At the SevenNet-l3i5 (machine-learned potential) level, BaNi2Si [Pmmn] shows a volume of 20.1 A^3/atom. At the PET-OMat-S+D3(BJ) (machine-learned potential) level, Rb2SrCd2S4 [C2/m] shows a volume of 28.1 A^3/atom. At the HSE06 level, InGa5P6 [R3] shows a volume of 21.2 A^3/atom. At the HSE06 level, GePb₂Si₂C₄Sn [P1] (under uniaxial strain of -0.5% in the [001] direction) shows a volume of 15.9 A^3/atom. At the PET-MAD-S 1.6 (machine-learned potential) level, NaLuS₂ (sodium lutetium sulfide) [R3̄m] ((0001)-plane biaxial strain: -3%) shows a volume of 20.6 A^3/atom. When unstrained NaLuS2 (R-3m) is measured, the volume is 21.69 Å³/atom (300 K, diffraction). According to PBEsol, Nb₄Mo [I4/m] has a volume of 17.0 A^3/atom. According to HSE03, Cu₂AuAsSe₄ [I4̄2m] has a volume of 22.8 A^3/atom. According to HSE06+D3(BJ), SbO₂At [Cmcm] ((001)-plane biaxial strain: -2%) has a volume of 18.6 A^3/atom. At the r²SCAN+D3(BJ)-ATM level, H₂MgO₂ [Cm] shows a volume of 7.7 A^3/atom. When H2MgO2 (P-3m1) is measured, the volume is 8.20 Å³/atom (diffraction). According to PBEsol, Cd2Br3Cl3 [C2] has a volume of 35.3 A^3/atom. According to HSE06, MnAl₁₂ [Im3̄] has a volume of 15.7 A^3/atom. At the r²SCAN level, RbAlSi [P6₃/mmc] shows a volume of 30.4 A^3/atom. At the LDA level, K₂Ag₂SeTe [P6̄m2] shows a volume of 27.0 A^3/atom. According to MACE-MPA-0 (machine-learned potential), Ga4CN2O [I-42m] has a volume of 12.1 A^3/atom. At the rVV10 level, HP1-silicon disulfide [P2₁/c] (under uniaxial strain of +0.8% in the [010] direction) shows a volume of 23.2 A^3/atom. As measured, unstrained SiS2 (I-42d) has a volume of 21.34 Å³/atom (diffraction). At the r²SCAN+rVV10 level, tetragonal rutile stannic oxide shows a volume of 12.0 A^3/atom. In experiments on it, the volume is 11.91 Å³/atom (diffraction). At the r²SCAN+D3(BJ) level, Cu2SiCl6 [R3] shows a volume of 20.5 A^3/atom. According to HSE06, In2S [Cmcm] (-1.5% biaxial strain in the (001) plane) has a volume of 24.2 A^3/atom. According to r²SCAN, Ba₄N₂HCl [R3̄m] has a volume of 25.9 A^3/atom. At the MS-PBEl level, CaMgHfZrN₄ [P2/m] shows a volume of 12.5 A^3/atom. According to SCAN, VIr [Pm3̄m] has a volume of 13.9 A^3/atom. As measured, VIr (P4/mmm) has a volume of 14.00 Å³/atom (diffraction). At the optPBE-vdW level, HfZrSn₂As₂ [P4mm] shows a volume of 22.2 A^3/atom. According to PET-OMAD-S+D3(BJ) (machine-learned potential), Ga6Se5S [P3m1] (+0.8% uniaxial strain along [1-100]) has a volume of 22.5 A^3/atom. According to r²SCAN, InGaAsSb [P4̄m2] has a volume of 28.7 A^3/atom. According to PET-OMat-S+D3(BJ) (machine-learned potential), InGaS₂ [R3m] (under uniaxial strain of -1% in the [0001] direction) has a volume of 23.5 A^3/atom. At the MS-PBEl level, Sc2MnAuC [P4/mmm] (at 4 GPa) (remark: not the ground state) shows a volume of 15.8 A^3/atom. At the HSE06 level, TaNbMo₂ [C2/m] shows a volume of 16.5 A^3/atom. At the r²SCAN level, CoPdZn₁₀ [C2/m] shows a volume of 13.4 A^3/atom. At the r²SCAN+rVV10 level, Co₂GaAl [P4/mmm] shows a volume of 11.3 A^3/atom. According to HISS, NiSn₂ [Fm3̄m] has a volume of 19.6 A^3/atom. According to SG4, RbKSb₂S₄ [C2] has a volume of 31.0 A^3/atom. According to MACE-MPA-0 (machine-learned potential), LaSn₂Sb [P4/mmm] has a volume of 28.0 A^3/atom.